| Formula | Space group | System | Functional | Remark | Result | experimental value |
|---|---|---|---|---|---|---|
| Li2B2ZrO6 | R-3m, no. 166 | - | hybrid DFT (HSE06) | - | enthalpy of formation -2.67 eV atom⁻¹ | - |
| zircon lutetium vanadate | - | uniaxially strained by +2% along [110] | DFT (r2SCAN) | - | a-axis lattice constant 7.038 Å; unit-cell edge length c 6.204 Å; mass density 6.270 g cm⁻³; average distance from each atom to its closest neighbor 1.797 Å; d_min(O–first shell) 1.706 Å; longest O–neighbour distance in the first coordination sphere 1.706 Å | LuVO4 (zircon-type, I41/amd): density 6.266 g/cm³ (single crystal, 296 K, X-ray density, single-crystal X-ray diffraction); unstrained LuVO4 (zircon type, I41/amd): a = 7.024, c = 6.232 Å |
| Ba2GaTaO6 | Fm-3m, no. 225 | - | mBEEF | - | enthalpy of formation -2.97 eV atom⁻¹ | - |
| Sc2Mn3RuSi4 | C222, no. 21 | - | DFT (PBEsol) | doubtful: it relaxed to a cell whose proportions differ from the given one's by over 8% | enthalpy of formation -0.65 eV atom⁻¹ | - |
| Lu2TaBiO8 | C2, no. 5 | - | SevenNet-0 (machine-learned potential) | without LO-TO splitting | ω_max(Γ) 748 1/cm | - |
| Li3VO4 (trilithium vanadate) | P-43m, no. 215 | - | DFT (PBEsol) | without LO-TO splitting | ω_max(Γ) 821 1/cm | Li3VO4 (Pmn21): highest zone-centre phonon 884 cm⁻¹ (powder, infrared absorption) |
| K2GeMoN4 | I-4 | - | DFT (PBEsol) | - | enthalpy of formation -0.40 eV atom⁻¹ | - |
| La4Ag3Zn | P4/mmm, no. 123 | under 4 GPa pressure | DFT (r2SCAN) | - | volume strain εV -6.350 % | - |
| TaNiCoCu3 | R3m | - | DFT (r2SCAN) | - | enthalpy of formation 0.09 eV atom⁻¹ | - |
| Pd4PtAg4 | I4/mmm | - | DFT (PBEsol) | - | bulk elastic modulus 170 GPa | - |
| LaIr3Rh2 | P6/mmm, no. 191 | - | DFT (PBEsol) | - | second-order elastic constant C33 440.4 GPa; second-order elastic constant C44 99.15 GPa; ħω_p (directional average) 5.147 eV; free-carrier plasma energy in the ab plane 4.915 eV; c-axis Drude plasma frequency 5.581 eV; (ρλ)_avg over directions 7.841 10⁻¹⁶ Ω m² | - |
| InGa5PAs5 | P3m1, no. 156 | - | PET-MAD-S 1.6 (machine-learned potential) | - | enthalpy of formation -0.41 eV atom⁻¹ | - |
| SiAsS | P-1, no. 2 | uniaxially strained by +2.4% along [100] | HSE06+D3 | - | calculated minimum direct energy gap 2.636 eV; energy relative to the unstrained structure 0.858 meV/atom; σ (uniaxial, tension positive) 0.570 GPa | - |
| PrIrPt | Imma, no. 74 | - | DFT (PBEsol) | without LO-TO splitting | ω_max(Γ) 230 1/cm | - |
| Co2Fe3 | C2/m, no. 12 | ε_biax = -1.2% in the (001) plane | PET-OMat-S (machine-learned potential) | - | mean atomic volume 11.3 Å³ per atom | - |
| Pb5S2Se3 | I4/mmm, no. 139 | ε_biax = +1.5% in the (001) plane | DFT (r2SCAN) | - | energy relative to the unstrained structure 5.345 meV/atom; half-trace of the in-plane stress tensor (compression negative) 1.931 GPa | - |
| TaNbCu3Al3 | P4mm | -3% biaxial strain in the (001) plane | DFT (r2SCAN) | - | a-axis lattice constant 3.730 Å; unit-cell edge length c 8.174 Å; mass density 7.966 g cm⁻³; average distance from each atom to its closest neighbor 2.602 Å; d_min(Cu–first shell) 2.546 Å; longest Cu–neighbour distance in the first coordination sphere 2.960 Å | - |
| W3Ta2Mo7 | Immm | - | EAM (force field) | - | G_VRH 118.6 GPa; Hill-averaged Young's modulus 310.2 GPa; highest Γ-point phonon frequency of the simulation cell 251.5 1/cm; enthalpy of mixing ΔH_mix from the Fm-3m end members WMo3 and WTa3 -34.61 meV/atom; Voigt-Reuss-Hill Poisson ratio ν_VRH 0.308; polycrystalline P-wave velocity 5.599 km/s | - |
| Ca4SeTe3 | Cmmm | -3% uniaxial strain along [010] | DFT (r2SCAN) | without LO-TO splitting | ω_max(Γ) 251 1/cm | - |
| Mg2SnS3O | Cm, no. 8 | applied [001]–[010] shear of +3.6% | DFT (PBEsol) | - | calculated energy band gap 0.31 eV | - |
| YCr2Ga2C | P4/mmm, no. 123 | - | optB88-vdW+SOC | - | calculated energy band gap 0.00 eV | - |
| LuHBr2 | P6_3/mmc, no. 194 | - | vdW-DF-C09 | without LO-TO splitting | ω_max(Γ) 1214 1/cm | - |
| Ti6TeSe3 | Amm2, no. 38 | - | r2SCAN+rVV10 | - | a-axis lattice constant 4.797 Å; lattice parameter b 4.798 Å; unit-cell edge length c 17.02 Å; mass density 5.526 g cm⁻³; average distance from each atom to its closest neighbor 2.618 Å | - |
| CsZn4P3 | P4/mmm, no. 123 | uniaxially strained by +2.4% along [001] | DFT (r2SCAN) | - | calculated energy band gap 0.50 eV | - |
| PtAg3 | Pm-3m, no. 221 | - | MACE-MPA-0 (machine-learned potential) | without LO-TO splitting | ω_max(Γ) 161 1/cm | - |
| Pb5Se3Te2 | Immm | - | SCAN+rVV10 | - | mean atomic volume 30.8 Å³ per atom | - |
| LiLuC2O6 | R-3 | - | MACE-MPA-0 (machine-learned potential) | - | bulk elastic modulus 59 GPa | - |
| 3R-molybdenum(IV) telluride | R3m, no. 160 | ε_biax = -1.5% in the (0001) plane | rev-vdW-DF2 | - | energy relative to the unstrained structure 5.459 meV/atom; half-trace of the in-plane stress tensor (compression negative) -2.262 GPa | - |
| ScGa2AlN4 | P-42m | -1.6% biaxial strain in the (100) plane | DFT (PBEsol) | - | energy relative to the unstrained structure 4.175 meV/atom; half-trace of the in-plane stress tensor (compression negative) -3.383 GPa | - |
| antiperovskite Sr3SnO | Pm-3m | - | hybrid DFT (HSE06) | - | calculated energy band gap 0.18 eV | - |
| B3N2P | I-4m2, no. 119 | ε_biax = +0.75% in the (110) plane | DFT (r2SCAN) | - | lowest optical phonon frequency at Γ (imaginary shown as negative) 366.0 1/cm | - |
| CoNiB2 | Amm2, no. 38 | under 12 GPa pressure | DFT (LDA) | - | density of states N(E) averaged over approximately EF ± 0.2 eV 0.490 states/eV per atom; mean carrier speed at the Fermi energy 3.424 10⁵ m/s | - |